Computed values

With HSE06@PBE, we obtain for tetragonal ordered Ga₀.₇₅Al₀.₂₅P (P-4m2, no. 115) (at the lattice parameters of Ga₃AlAs₄) a calculated band gap E_g of 1.95 eV.
Calculations on tetragonal Al2 As2 In1 P1 (I-4m2, no. 119) with GGA-PBEsol yield an E_f of -0.37 eV per atom.
With LDA, we obtain for A15 V₃Ge (at the lattice parameters of V₃Si) a magnetic moment of 0.00 Bohr magnetons per atom.
With LAK, we obtain for rock-salt SrS (Fm-3m, no. 225) (under uniaxial strain of +1% in the [001] direction, other dimensions fixed) (remark: doubtful) a CBM effective mass of 0.44 m0.
Measurements on BaS (Fm-3m) find a smallest direct gap of 3.94 eV (NaCl structure, 2 K, at X). With GGA-PBEsol, we obtain for rock-salt BaS (Fm-3m) a calculated smallest direct gap of 2.106 eV.
Calculations on tetragonal C1 Ti1 W1 (I-4m2, no. 119) with r²SCAN yield a volume per atom of 12.9 Å³/atom.
Calculations on rhombohedral Al1 B1 P2 (R3m, no. 160) (under uniaxial strain of -1% in the [11-20] direction) with rev-vdW-DF2 yield a calculated band gap E_g of 0.30 eV.
With r²SCAN, we obtain for Sc3AgN (Pm-3m) a near-Fermi-level density of states (DOS, window half-width ≈ 0.2 eV) of 1.348 states/eV per atom, a Hill shear modulus of 25.02 GPa, a Hill-averaged Young's modulus of 69.87 GPa, a C11 of 121.3 GPa, a C12 of 108.2 GPa and a C44 of 55.78 GPa.
With LDA, we obtain for Ca2Pd2Mg (Immm) a near-Fermi-level density of states (DOS, window half-width ≈ 0.2 eV) of 0.414 states/eV per atom.
Experiment gives BP (F-43m) a formation enthalpy of -115 kJ/mol, or -0.598 eV per atom (give or take 0.024, from β-rhombohedral boron and white phosphorus, at 298 K, by fluorine combustion calorimetry). Calculations on BP (P63/mmc) with r²SCAN yield an E_f of 0.86 eV per atom.
Calculations on rutile GeO₂ (P4₂/mnm, no. 136) with GGA-PBE yield a CBM effective mass of 0.20 m0.
Calculations on tetragonal Ca1 La1 (P4/mmm, no. 123) with LDA yield a K_0 of 26 GPa.
With GGA-PBEsol, we obtain for TiAl3-type InPd3 (I4/mmm) a C13 of 161.7 GPa, a C33 of 203.4 GPa, a C44 of 87.74 GPa, an isotropic Poisson ratio (VRH) of 0.362, a longitudinal wave speed c_L in a polycrystal of 4.595 km/s and a transverse sound velocity v_t of the polycrystalline aggregate of 2.135 km/s.
Calculations on CaRh2Ge2 (I4/mmm) (on the lattice of CaRh2Si2) with GGA-PBEsol yield a mean distance to the closest neighbouring atom of 2.535 Å and an average distance from the Ge site to its 5 nearest neighbors of 2.401 Å.
Calculations on tetragonal Ir1 Si3 Zr1 (I4mm, no. 107) with GGA-PBE yield a volume per atom of 16.2 Å³/atom.
With PET-OMAD-S (machine-learned potential), we obtain for fluorite-type PtAl₂ (remark: without LO-TO splitting) a top zone-centre optical mode of 295 cm^-1.